Benchmark for SrCo2P2 (I4/mmm)

### Lattice constant c
| source | value | notes |
|---|---|---|
| expt. | 11.61 Å | ThCr2Si2 type |
| expt. | 11.625 Å | synchrotron powder X-ray diffraction at 10 K |
| DFT (PBEsol) | 11.44 Å | calculated |

### Volume
| source | value | notes |
|---|---|---|
| expt. | 16.71 Å³/atom | diffraction |
| PET-OMat-S (machine-learned potential) | 16.58 Å³/atom | calculated |
| DFT (PBEsol) | 15.88 Å³/atom | calculated |
| vdW-DF-C09 | 15.92 Å³/atom | calculated |
| CHGNet 0.3.0 (machine-learned potential) | 16.52 Å³/atom | calculated |
| DFT (LDA) | 15.36 Å³/atom | calculated |

### Lattice constant a
| source | value | notes |
|---|---|---|
| expt. | 3.776 Å | synchrotron powder X-ray diffraction at 10 K |
| expt. | 3.794 Å | ThCr2Si2 type |
| expt. | 3.794 Å | uncollapsed tetragonal ThCr2Si2-type, 300 K, single crystal XRD |
| DFT (PBEsol) | 3.728 Å | calculated |